Calculated properties

We ran GGA-PBEsol on the (010) facet of Ga$_2$NbSb$_2$Sc (Amm2) (7.9 Å thick) (remark: doubtful) and found that its density of electronic states g(E) within roughly 0.2 eV on either side of the Fermi level is 0.706 states/eV per atom.

When a neutral missing sulfur atom in demicheleite-(Cl) (bismuth sulfide chloride) (24 atoms per supercell) is calculated with revPBE+D3(BJ), the calculated widest gap in the density of states around E$_F$ is 1.606 eV and the calculated electronic gap between occupied and empty levels is 1.606 eV. Experimentally, undoped BiSCl (Pnma) has a band gap of 1.9 eV (powder).

We ran r²SCAN on an atomically thin sheet of Bi$_4$GeSe$_8$Sn (remark: doubtful) and found that its E$_{vac}$ − E$_{VBM}$ is 5.74 eV.

We ran LDA on an atomically thin sheet of CaCl$_2$ (calcium dichloride) (R$\bar{3}$m) (N = 5 layers) and found that its CBM depth below vacuum is 2.98 eV.

We ran GGA-PBE on a film with its surfaces parallel to the (110) planes of Ta (tantalum metal) (roughly 9 angstroms thick) and found that its density of electronic states g(E) within roughly 0.2 eV on either side of the Fermi level is 1.318 states/eV per atom.

When a (110) film of KHg2 (about 11 Å thick) is calculated with r²SCAN, the work function φ is 2.70 eV.

We ran LDA on the (100) surface of ThCr2Si2-type BaPd2As2 (I4/mmm) (4.5 Å film) (remark: doubtful: it includes the strain energy of another functional's geometry) and found that its specific surface energy is 0.91 J/m².

We ran GGA-PBEsol on the (111) facet of fluorite-type cobalt disilicide (Fm$\bar{3}$m) (15.4 Å thick) and found that its density of electronic states g(E) within roughly 0.2 eV on either side of the Fermi level is 0.470 states/eV per atom.

We ran PBE+D3(BJ) on the (010) facet of Br$_2$ClCsGe (Cm) (8.0 Å thick) and found that its calculated band gap is 2.67 eV.

We ran r²SCAN on substitutional molybdenum on the titanium site in ordered Zr$_{0.2}$Ti$_{0.8}$N (I4/m) (1 out of 16) and found that its density of electronic states g(E) within roughly 0.4 eV on either side of the Fermi level is 0.403 states/eV per atom.

When the (10$\bar{1}$0) facet of MoN$_2$Ti (P$\bar{3}$m1) (7.4 Å thick) is calculated with GGA-PBEsol, the average nearest-neighbor distance ⟨d$_{NN}$⟩ is 2.069 Å, the vertical distance between the film's topmost and bottommost nuclei is 6.121 Å and the minimum distance between any two atoms is 1.984 Å.

We ran vdW-DF-C09 on the (100) facet of ordered Ta$_{0.5}$Nb$_{0.5}$ (P2$_1$/m) (8.4 Å thick) and found that its density of electronic states g(E) within roughly 0.2 eV on either side of the Fermi level is 1.240 states/eV per atom.

When the (100) facet of tetragonal strontium titanium oxide (8.3 Å thick) is calculated with r²SCAN+D3(BJ)-ATM, the CBM depth below vacuum is 3.58 eV. Measurements on SrTiO3 (Pm-3m) find an electron affinity of 3.9 eV.

When an atomically thin sheet of Tl$_2$O (thallous oxide) (R$\bar{3}$m) (N = 4 layers) is calculated with r²SCAN+D3(BJ), the cleavage energy is 0.35 J/m².

We ran PBE+D3(BJ) on the (010) facet of As$_4$Sr$_3$ (Fdd2) (4.4 Å thick) and found that its E$_{vac}$ − E$_{VBM}$ is 3.40 eV.

We ran PET-OMat-S (machine-learned potential) on CoO$_2$Sr (P3$_1$21) and found that its mean atomic volume is 15.7 A^3/atom.

We ran r²SCAN on a neutral Pd vacancy in PdAu (R-3m) (32-atom cell) and found that its mean outward displacement of first-shell atoms from the defect site is -0.030 Å and its maximum host-atom displacement is 0.048 Å.

When Co$_2$Fe$_3$InIr$_2$ (Pmmm) is calculated with GGA-PBE (remark: doubtful: it includes the strain energy of another functional's geometry), the formation enthalpy is 0.06 eV per atom.

We ran GGA-PBE on substitutional oxygen on the nitrogen site in FLi$_4$N (I4$_1$/a) (1 out of 8) (remark: doubtful) and found that its total spin moment m$_s$ of the cell is 0.246 μ_B and its largest local spin magnetic moment μ$_{spin}$ is 0.002 μ_B.

When a neutral Si-on-Cr antisite in LiCrSi2O6 (C2/c) (40-atom cell) is calculated with HSE, the total spin moment m$_s$ of the cell is 10 μ_B and the largest local spin magnetic moment μ$_{spin}$ is 3.139 μ_B.

We ran TPSS on the (010) facet of CaLiN (Pnma) (5.4 Å thick) (remark: doubtful: it includes the strain energy of another functional's geometry) and found that its specific surface energy is 1.10 J/m².

We ran GGA-PBE on the (100) surface of TiMo2RuN2 (Imm2) (6.3 Å film) and found that its work function φ is 4.07 eV.

When HfMg$_2$O$_6$Zr (R3) is calculated with HSEsol, the calculated band gap is 6.36 eV.

When the (110) surface of Li3Cl2I (I4/mmm) (5.5 Å film) is calculated with GGA-PBEsol, the specific surface energy is 0.05 J/m².

When the (0001) facet of Cu$_2$Mn (P$\bar{3}$m1) (18.7 Å thick) is calculated with LDA (remark: doubtful), the work function φ is 5.43 eV.

When a sheet of Hf4ZrSe10 (C2/m) (1 layer) is calculated with PBE+D3(BJ), the calculated band gap is 0.47 eV.

We ran r²SCAN+D3(BJ) on substitutional antimony on the selenium site (next to 2 Ge and 1 Sn) in ordered Sn$_{0.5}$Ge$_{0.5}$Se$_2$ (P2/m) (1 out of 16) and found that its unit cell dimension a is 6.336 Å, its cell length b is 3.854 Å, its unit cell dimension c is 6.415 Å, its average distance from the impurity site to the 3 nearest atoms is 2.718 Å and its relative change in mean atomic volume is 3.644 %.

When HfTi2N3 (P-3m1) is calculated with GGA-PBE, the density of electronic states g(E) within roughly 0.2 eV on either side of the Fermi level is 0.367 states/eV per atom, the Voigt–Reuss–Hill shear modulus is 171.0 GPa, the E$_{VRH}$ is 421.2 GPa, the elastic tensor component C$_{11}$ is 476.4 GPa, the elastic tensor component C$_{12}$ is 129.7 GPa and the elastic tensor component C$_{13}$ is 170.9 GPa.

We ran PBE+D3(BJ) on Hf4ZrS10 (C2/m) and found that its calculated band gap is 0.80 eV.

We ran LDA on SrLaCuO4 (I4mm) and found that its formation enthalpy is -2.58 eV per atom.

When substitutional zinc on the aluminum site (site 1 of 3) in ordered Ga$_{0.5}$Al$_{1.5}$O$_3$ (R3) (1 out of 12) is calculated with r²SCAN, the calculated widest gap in the density of states around E$_F$ is 5.033 eV and the calculated electronic gap between occupied and empty levels is 0.000 eV. In experiments on Ga0.5Al1.5O3 (alloy, R-3c), the band gap is 7.88 eV (film, XPS energy-loss onset).

When the (110) surface of GeSiO4 (C2221) (5.1 Å film) is calculated with vdW-DF-cx (remark: doubtful: it includes the strain energy of another functional's geometry), the specific surface energy is 0.64 J/m².